DFT results

We ran PET-OMAD-S (machine-learned potential) on 8H-silicon carbide (No. 186) (uniaxial strain ε = +1% along [1-100]) and found that its cell volume per atom is 10 Å³/atom. When unstrained SiC (8-layer polytype, P63mc) is measured, the volume is 10.34 Å³/atom (diffraction). When tetragonal BaTiO3 (P4mm) (-3% biaxial strain in the (100) plane) is calculated with DFT-PBEsol, the cell volume per atom is 12 Å³/atom. When unstrained BaTiO3 (P4mm) is measured, the volume is 12.86 Å³/atom (diffraction).